Simulation summary

[PET-OMat-S (machine-learned potential)] Sn4GeSi3 [R3m], +0.5% biaxial strain in the (0001) plane: volume = 28.5 Å³/atom
[DFT-LDA] CrNbN2 [P4/mmm, No. 123], under uniaxial strain of +3% in the [100] direction: magnetic moment = 0.58 μB/atom
[optB88-vdW] boron nitride [P63/mmc, No. 194]: volume = 9.0 Å³/atom [experimental value: volume 9.04 Å³/atom (diffraction)]
[DFT (PBE)] W2CrCo3Ga2 [Pn-3m]: theoretical gap between filled and empty bands at the mesh's k-points, which can be wider than the band gap (0 if under 0.1 eV) = 0.00 eV
[DFT (PBE)] Ni9HoGe4 [I4/mcm, No. 140]: volume = 13.1 Å³/atom
[DFT (PBE)] Zn6SSe5 [P3m1, No. 156]: density = 4.935 g/cm³, mean distance to the nearest neighbour = 2.448 Å, lattice constant a = 4.013 Å, lattice constant c = 19.77 Å, mean distance from the Zn site to its 4 nearest neighbours = 2.462 Å
[r2SCAN meta-GGA] Sr2TiMoTe6 [P-3m1] (remark: doubtful: it includes the strain energy of another functional's geometry): formation energy = -0.84 eV/atom
[MEAM (force field)] NiCo [Pm-3m, No. 221]: volume = 11.0 Å³/atom
[DFT (PBE)] MoNbN2Br2 [P-6m2, No. 187]: theoretical band gap = 0.00 eV
[DFT (PBEsol)] t-hafnium oxide, biaxially strained by -3.6% in the (100) plane, cell otherwise fixed: mean distance to the nearest neighbour = 2.053 Å, shortest distance from O to its first shell of neighbours = 2.043 Å, longest distance from O to its first shell of neighbours = 2.073 Å
[rVV10+U] YScAl2O6 [I-42m]: hole mass (harmonic mean over directions) = 1.062 m_e
[DFT (PBE)] scandium tantalate [P-4m2, No. 115], pressure: 2.5 GPa: hole mass (harmonic mean over directions) = 1.153 m_e